Within r²SCAN, EuSnP2O8 (space group C2/m, #12) is found to have a volume of 13.3 Å³ per atom.
C5H13KN2O9P2 (space group P-1, #2) was studied in r2SCAN+rVV10, where its volume equals 9.4 Å³ per atom. When it is measured, the volume is 9.85 Å³/atom (295 K, diffraction).
Within r²SCAN, In2RuMg (space group Cmcm, #63) is found to have a volume of 19.6 Å³ per atom.
La3Te2S (space group C2/m, #12) was studied in r2SCAN+rVV10, where its volume equals 30.8 Å³ per atom.
Cu2EuCa2O4Cl2 (space group I4/mmm, #139) was studied in r²SCAN, where its volume equals 14.8 Å³ per atom.
C14H12N4O2S (space group P-1, #2) was studied in r2SCAN+rVV10, where its volume equals 9.9 Å³ per atom.
RhFeGe (space group P4/nmm, #129) was studied in r²SCAN, where its volume equals 13.6 Å³ per atom.
SnGaPd4Sc2 (space group R-3m, #166) was studied in r²SCAN, where its volume equals 16.7 Å³ per atom.
C4H7N5O (space group P-1, #2) was studied in r2SCAN+rVV10, where its volume equals 8.3 Å³ per atom. In experiments on it, the volume is 8.73 Å³/atom (100 K, diffraction).
YPt2Ga2 (space group P4/nmm) was studied in r²SCAN, where its volume equals 18.2 Å³ per atom.
Li6Be3(BO3)4 (space group P-1) was studied in r²SCAN, where its volume equals 8.5 Å³ per atom. As measured, Li6Be3(BO3)4 (P-1) has a volume of 8.62 Å³/atom (293 K, diffraction).
PN4H8At (space group P4/nbm, #125) was studied in r2SCAN+rVV10, where its volume equals 12.6 Å³ per atom.
Within r2SCAN+rVV10, PtCs2Br4Cl2 (space group I4/mmm, #139) is found to have a volume of 31.7 Å³ per atom.
Within r²SCAN, Al5NiY3 (space group P-62m, #189) is found to have a volume of 20.0 Å³ per atom.
Within r²SCAN, Ir2InB2 (space group I4/mmm) is found to have a volume of 12.6 Å³ per atom.
Within r2SCAN+rVV10, NdPdBi (space group F-43m) is found to have a volume of 26.0 Å³ per atom.